Calculated properties

We ran rigid-ion Morse (force field) on Ruddlesden-Popper Ba₂SnO₄ and found that its volume is 16 Å3/atom. When it is measured, the volume is 16.17 Å³/atom (diffraction).
When Ag4Sn2Se5 [R-3m] is calculated with HSE06 (remark: doubtful: it includes the strain energy of another functional's geometry), the formation energy is -0.2 eV per atom.
We ran PBEsol on neutral copper on the aluminum site (12-fold site) in IrCu₂Al₄ [Cmmm] (supercell size: 28 atoms) and found that its DOS near E_F (about ±0.4 eV) is 0.255 states/eV per atom.
We ran PBEsol+DMFT on In₂CuCl₂Br₂ [I4/mmm] and found that its maximum long-time d-shell magnetic moment in the paramagnetic phase is 0.003 Bohr magnetons, its largest instantaneous d-shell magnetic moment is 0.155 Bohr magnetons and its quasiparticle mass renormalisation is 1.000.
When substitutional palladium on the scandium site in rock-salt ScSe (1 out of 16) is calculated with LDA, the DOS near E_F (about ±0.4 eV) is 0.613 states/eV per atom.
When a neutral Co vacancy in NaLaCoWO6 [P21/m] (40-atom cell, from the pure elements) is calculated with PBEsol (remark: doubtful), the E_f is 0.9 eV.
We ran HSEsol on substitutional copper on the palladium site in TiPdZn₂ [F4̄3m] (1 out of 8) and found that its DOS near E_F (about ±0.4 eV) is 0.303 states/eV per atom.
We ran vdW-DF2 on the (001) surface of Cu3ZnAl2 [Imma] (12.5 Å film) and found that its WF is 4.8 eV.
We ran PBEsol on Cd substituting for Zn (8-fold site) in Pd4Zn2SnGe [P4/mmm] (1 in 8) and found that its DOS near E_F (about ±0.4 eV) is 0.381 states/eV per atom.
When a neutral lanthanum monovacancy (site 2 of 3) in La₆OsI₁₀ [P1̄] (supercell size: 34 atoms) is calculated with r2SCAN+D3(BJ)-ATM, the total spin moment per cell is 1 Bohr magnetons and the highest spin magnetic moment among all atomic sites is 0.073 Bohr magnetons.
When Pt substituting for Mo (10-fold site) in MoAl4 [Cm] (1 in 6) is calculated with PBEsol, the DOS near E_F (about ±0.4 eV) is 0.302 states/eV per atom.
When CeRu₂P₂ [I4/mmm] is calculated with HSE12s, the DOS near E_F (about ±0.4 eV) is 0.394 states/eV per atom.
We ran vdW-DF3-opt1 on As substituting for N in ScZrN2 [R-3m] (1 in 14) and found that its DOS near E_F (about ±0.4 eV) is 0.252 states/eV per atom.
We ran r2SCAN+rVV10 on ordered Hf₀.₈Zr₀.₂SSe [Cm] (remark: doubtful: it includes the strain energy of another functional's geometry) and found that its formation energy is -1.7 eV per atom.
We ran BLYP on substitutional indium on the zinc site (8-fold site) in Ca₄Zn₃Sn [R3̄m] (1 out of 12) (remark: doubtful: it includes the strain energy of another functional's geometry) and found that its ΔE_sub is -0.6 eV.
When Na3CuHg2Ge2S8 [C2] is calculated with PET-MAD-S 1.6 (machine-learned potential), the volume is 24 Å3/atom.
When substitutional arsenic on the sulfur site (next to 1 Hg and 3 Zn) in Cd₂HgZn₃S₆ [P3m1] (1 out of 18) is calculated with HSE06 (remark: doubtful: the k-mesh, or the interpolation on it, may be too coarse), the calculated widest DOS gap near the Fermi level E_F is 1.736 eV.
When Sr substituting for K in K2Pt [Fm-3m] (1 in 16) is calculated with PBEsol, the ΔE_sub is -1.0 eV.
We ran r2SCAN on a neutral Sr vacancy in NaSrRu2O6 [Pmc21] (40-atom cell) (remark: doubtful) and found that its DOS near E_F (about ±0.4 eV) is 0.351 states/eV per atom, its spin polarization near the Fermi level is 37.44 % and its total spin moment per cell is 19.68 Bohr magnetons.
We ran r2SCAN on Ni₆CoCu₂In₆ [R3̄] and found that its calculated band gap is 0.0 eV.
When ordered Rb₀.₅Na₀.₅PbSb₀.₂₅As₀.₇₅ [Cm] is calculated with r2SCAN, the harmonic average of the effective mass of holes over crystal directions is 0.420 m₀, the isotropic shear modulus μ (Hill approximation) is 12.93 GPa, the aggregate Young's modulus Y (VRH) is 32.71 GPa, the Γ-point frequency of the computational cell's topmost phonon branch is 179.1 cm⁻¹, the ΔH_mix relative to RbNaPb₂As₂ (P3m1) and RbNaPb₂Sb₂ (P3m1) is 4.026 meV/atom and the ν (Hill average) is 0.265.
When substitutional germanium on the boron site (site 1 of 2) in Fe₂B₂O₅ [P1̄] (1 out of 8) is calculated with r2SCAN, the DOS near E_F (about ±0.4 eV) is 0.184 states/eV per atom, the spin polarization near the Fermi level is -99.99 %, the total spin moment per cell is 33 Bohr magnetons and the highest spin magnetic moment among all atomic sites is 3.687 Bohr magnetons.
When Rh₃Sn [P6₃/mmc] is calculated with LDA, the DOS near E_F (about ±0.4 eV) is 0.923 states/eV per atom.
When the (010) facet of Y₄CuIn [P2₁/m] (10.4 Å thick film) is calculated with r2SCAN, the WF is 2.6 eV.